Simulation summary

r2SCAN run on RuCo3 [Pm-3m] finished: total magnetic moment per atom = 1.74 Bohr magnetons per atom
PBE+U run on K3FeF6 [Fm-3m] finished: total magnetic moment per atom = 0.50 Bohr magnetons per atom
r2SCAN run on FeIn2O4 [Imma] finished: total magnetic moment per atom = 0.00 Bohr magnetons per atom
PBE run on CuFe2Sn2 [Pmma] finished: total magnetic moment per atom = 0.78 Bohr magnetons per atom
HSE06 run on ZrNiSn [F-43m], on the lattice of ZrPtSn finished: total magnetic moment per atom = 0.00 Bohr magnetons per atom
SCAN run on TiHf2VO8 [P2], on the lattice of TiHf2NbO8 finished: total magnetic moment per atom = 0.08 Bohr magnetons per atom
PBE run on Gd2SeP [R-3m] finished: total magnetic moment per atom = 0.00 Bohr magnetons per atom
PBE+rVV10L run on CuZn2I6, freestanding sheet (remark: doubtful) finished: total magnetic moment per atom = 0.06 Bohr magnetons per atom
optB88-vdW run on CaMn2SbBi [P3m1] finished: total magnetic moment per atom = 0.00 Bohr magnetons per atom
PBE+U run on Li5V2O6 [Cc] finished: total magnetic moment per atom = 0.00 Bohr magnetons per atom
PBEsol run on NiTe [P63/mmc], on the lattice of CrTe finished: total magnetic moment per atom = 0.00 Bohr magnetons per atom
PBE run on Lu2CoGe2 [C2/m] finished: total magnetic moment per atom = 0.00 Bohr magnetons per atom
rev-vdW-DF2 run on CdI2-type FeBr2 [P-3m1], +1% uniaxial strain along [11-20] finished: total magnetic moment per atom = 1.33 Bohr magnetons per atom [measured: unstrained FeBr2 (P-3m1): saturation moment per atom = 1.416 μB (in a saturating field, 4.2 K, magnetization above the metamagnetic transition at 3.15 T)]
RPBE run on CuCrAsI [R3m] finished: total magnetic moment per atom = 0.75 Bohr magnetons per atom
PBE run on Ti2CrN3 [Immm] finished: total magnetic moment per atom = 0.33 Bohr magnetons per atom
BLYP run on MnFePt6 [P4/mmm], on the lattice of MnFeNi6 finished: total magnetic moment per atom = 0.93 Bohr magnetons per atom
r2SCAN+rVV10 run on FeCo2Ni [C2/m] finished: total magnetic moment per atom = 1.79 Bohr magnetons per atom
PBE+U run on MnFeTa2O8 [Cm] finished: total magnetic moment per atom = 0.08 Bohr magnetons per atom
PBE run on La2RuAlO6 [P4/mmm] (remark: doubtful) finished: total magnetic moment per atom = 0.07 Bohr magnetons per atom
PBE run on MnSiO4 [Cmmm], +1% biaxial strain in the (001) plane finished: total magnetic moment per atom = 0.00 Bohr magnetons per atom
vdW-DF-cx run on TaVSe5 [I4mm], at 1.5 GPa finished: total magnetic moment per atom = 0.02 Bohr magnetons per atom
PBEsol run on CuRh2O4 [Fd-3m] finished: total magnetic moment per atom = 0.11 Bohr magnetons per atom
AM05 run on Cs2MoCl3Br3 [R3m] finished: total magnetic moment per atom = 0.22 Bohr magnetons per atom
PBE run on Fe2CoNi [P4/mmm], +1% biaxial strain in the (001) plane, other dimensions held finished: total magnetic moment per atom = 2.04 Bohr magnetons per atom